{"compound": "Pb3Sn2STe4", "space_group": "C2/m", "method": "SevenNet-l3i5 (machine-learned potential)", "lowest optical phonon at the zone centre (negative if imaginary) [cm⁻¹]": -42.87}
{"compound": "FeCe2Ge4", "space_group": "Amm2", "system": "under uniaxial strain of +2% in the [100] direction, other dimensions fixed", "method": "MACE-MPA-0 (machine-learned potential)", "energy relative to the unstrained cell [meV/atom]": 3.688, "uniaxial stress, positive in tension [GPa]": 2.873}
{"compound": "Al6CoNi3Pt2", "space_group": "Amm2", "method": "MS-B86bl", "magnetic moment [μB per atom]": 0.09}
{"compound": "Ti2Co3Al2", "space_group": "R3m", "method": "r²SCAN", "volume [Å³ per atom]": 13.5}
{"compound": "C10H4Cl5NO2S", "space_group": "P-1", "system": "-3% axial strain in the [001] direction", "method": "HSE06+D3(BJ)", "remark": "without LO-TO splitting", "highest zone-center phonon [cm⁻¹]": 3234}
{"compound": "ZnCuSrGe2", "space_group": "I-4m2", "method": "HSE12", "bulk modulus [GPa]": 69}
{"compound": "OsTa2", "space_group": "P-3m1", "method": "MACE-MPA-0 (machine-learned potential)", "shear modulus (Hill average) [GPa]": 88.18, "Young's modulus (Hill average) [GPa]": 241.4, "elastic constant C11 [GPa]": 437.4, "elastic constant C12 [GPa]": 287.7, "elastic constant C13 [GPa]": 205.6, "elastic constant C33 [GPa]": 488.4}
{"compound": "Ga2ZnIr2Co2Mn", "space_group": "P4mm", "method": "HSE06", "remark": "doubtful", "formation energy [eV per atom]": -0.38}
{"compound": "Cu2Pd6B", "space_group": "Fm-3m", "system": "+1% biaxial strain parallel to (001)", "method": "PBEsol", "reflectance at 589 nm [%]": 64.73, "refractive index at 589 nm": 2.143, "extinction coefficient at 589 nm": 3.798, "refractive index at 193 nm": 1.532, "extinction coefficient at 193 nm": 1.571}
{"compound": "Cu4AuU", "space_group": "F-43m", "system": "+0.8% axial strain in the [001] direction", "method": "r²SCAN", "remark": "not the ground state", "magnetic moment [μB per atom]": 0.43}
{"compound": "Ni (nickel)", "method": "PBEsol", "elastic constant C12 [GPa]": 183.3, "elastic constant C44 [GPa]": 148.9, "largest spin moment on one atom [μB]": 0.628, "Poisson's ratio (Hill average)": 0.296, "longitudinal speed of sound in a polycrystal [km/s]": 6.283, "transverse speed of sound in a polycrystal [km/s]": 3.383, "measured": "C12 = 150 GPa (fcc, single crystal, 300 K), C44 = 124.7 GPa (cubic, single crystal, 298 K), ordered moment = 0.6 μB (for Ni, reduced to saturation at 0 K), Poisson's ratio = 0.3 (fcc, 298 K), longitudinal speed of sound = 6.04 km/s (polycrystal, 295 K), transverse speed of sound = 3 km/s (isotropic)"}
{"compound": "AlNiCo2", "space_group": "Fm-3m", "system": "+1.6% axial strain in the [111] direction", "method": "vdW-DF-C09", "density of states within about 0.2 eV of the Fermi level [states/eV per atom]": 1.054, "mean Fermi velocity [10⁵ m/s]": 1.978, "spin polarisation near the Fermi level [%]": -56.70, "largest spin moment on one atom [μB]": 0.906}